tetragonal ScHfN2 (space group I41/amd); the Boltzmann equation for a metal (r2SCAN, scaled by Ziman's formula, with PBEsol's spin-orbit correction); phonon contribution to the resistivity at 77 K from Ziman's formula with the r2SCAN functional and any spin-orbit coupling (SOC) correction 0.79 μΩ cm
trigonal Pr2HfAs2F4 (space group P-3m1); the free ion's multiplets; effective magnetic moment of the free f ion at 300 K 3.6 μB
Mg3Sb2 (space group P2/m), temperature: 300; Boltzmann equation in PET-MAD, on a structure that the potential relaxed and DFT didn't; average phonon linewidth-to-frequency ratio at 300 K from the Boltzmann transport equation with a machine-learned interatomic potential 8.85 %
rhombohedral As2Te2O9(01-18) slab (space group R-3c); r²SCAN; surface energy per unit area 0.70 J/m2
orthorhombic POBr (space group P212121); r2SCAN+rVV10; computed min. direct gap 2.16 eV
monoclinic NaCa2Zn4N4F (space group P21/m); Meep, on r2SCAN with the gap of HSE06; wire-grid polarizer extinction ratio at 193 nm 37.3 dB; wire-grid transmission for the passed polarisation at 193 nm 27 %
tetragonal AuIn5Te8 (space group P-42m), temperature: 600, bands: hse06, carriers: holes, doping: 19; r2SCAN's bands fitted to HSE06's (with spin-orbit coupling); bandgap of the input band structure (HSE06 with SOC) 0.73 eV
trigonal CaHfTeO6 (space group P312); r²SCAN; bulk modulus B_0 105 GPa
triclinic Ga3Si6P3N16(101) slab (space group P1); r²SCAN (remark: may be polar); surface energy per unit area 2.39 J/m2
rhombohedral Ba3Ag2 (space group R-3); r²SCAN; lowest plasma energy E_p over electric-field directions 1.72 eV; principal plasma energy ratio ħω_p,mid/ħω_p,max 0.99; solar absorptance of a flat surface 41 %; plasmonic quality factor −ε_1/ε_2 at 1064 nm 0.38; reflectance at 1064 nm 65 %; polarised reflectance contrast ΔR at 1064 nm 6 points
orthorhombic NaNbO3 (sodium niobate) (space group Cmc21); r2SCANh (remark: without LO-TO splitting); highest optical phonon frequency at Γ 870 1/cm
orthorhombic RaCr2VO6 (space group Cmcm); r2SCAN+U; crystal density 5.53 g/cm^3
half-Heusler HfCoAs; r2SCAN with the gap of HSE06, with independent particles; imaginary part of the film's refractive index at 365 nm 2.30; film refractive index at 365 nm 4.31
Cu2HgSiTe2S2 (space group C2); phonons at Γ and the response to a field (r2SCAN); AMSET input static dielectric constant ε_0 15.4; polar phonon effective energy ħω_eff 16 meV
hexagonal TiBeSi (space group P63/mmc); r²SCAN; modulus of rigidity 110 GPa; modulus of elasticity in tension 262 GPa
Al8Ti3N12 (space group P31m); r²SCAN; average volume per atom 10.7 A^3/atom
orthorhombic Mn2GeN3 (space group Cmc21), double counting: fixed, bands: r2scan, kelvin: 600; r2SCAN+DMFT at 600 K with a fixed double counting, paramagnetic, with an assumed rate for phonons; ρ(T = 600 K) calculated within DMFT 406 μΩ cm; thermoelectric power calculated within DMFT at 600 K 18 μV K⁻¹
vulcanite copper monotelluride; optB86b-vdW; ΔE_f -0.04 eV/atom; vs measured: formation enthalpy = -23.6 kJ/mol (powder, 298 K, emf)
monoclinic HgGeSe(10-1) slab (space group P21/m); r2SCAN+rVV10; surface energy per unit area 0.38 J/m2
trigonal AcGaN2 (space group P3121); MPB, on r2SCAN with the gap of HSE06; minimum pitch between two waveguides at 532 nm 581 nm
La7BiP3S3 (space group R3); r²SCAN; net magnetic moment μ 0.00 μB per atom
ThCu2Si2 (space group I4/mmm); Meep, on r2SCAN; dense-line contrast of the mask 93.9 %; reticle-induced offset in best focus between two pitches 6.7 nm
monoclinic Zn4Sn2SeS3Cl8 (space group P2/c); r2SCAN+rVV10 with independent particles and HSE06's gap, at long wavelengths; long-wavelength birefringence in the independent-particle approximation 0.027; static refractive index in the independent-particle approximation 2.02
monoclinic NaCuO2 (sodium cuprate(III)) (space group C2/m), temperature: 300, mass of: Na, mass: 39.1; Boltzmann equation in r2SCAN+U, with Na's mass set to 39.1; coherence fraction κ_C/κ_L at 300 K (r2SCAN+U, BTE, one element's mass changed) 1.00 %; four-phonon scattering fraction for heat-carrying phonons at 300 K (BTE, r2SCAN+U, one element's mass changed) 14.0 %; phonon mean free path at 50% cumulative lattice thermal conductivity at 300 K (BTE, r2SCAN+U, one element's mass changed) 17.0 nm; κ_L along a at 300 K (r2SCAN+U BTE, one element's mass changed) 5.22 W m⁻¹ K⁻¹; lattice thermal conductivity along the b axis at 300 K (BTE, r2SCAN+U) with the atomic mass of one element modified 32.12 W m⁻¹ K⁻¹; c-axis lattice thermal conductivity at 300 K from the Boltzmann transport equation in r2SCAN+U with the atomic mass of one element modified 6.49 W m⁻¹ K⁻¹